formula; symmetry; method; calculated minimum direct band gap [eV]; measured
PdGe2Se2S2; No. 10; HSE06; 2.04; -
CsBr2F; P4mm; HSE06; 3.16; -
vacancy-ordered double perovskite cesium zirconium chloride; -; HSE06; 4.97; Cs2ZrCl6 (Fm-3m): optical gap 4.77 eV (nanostructure, UV-visible absorption onset)
Bi2MoO6; No. 41; r²SCAN+rVV10; 2.23; -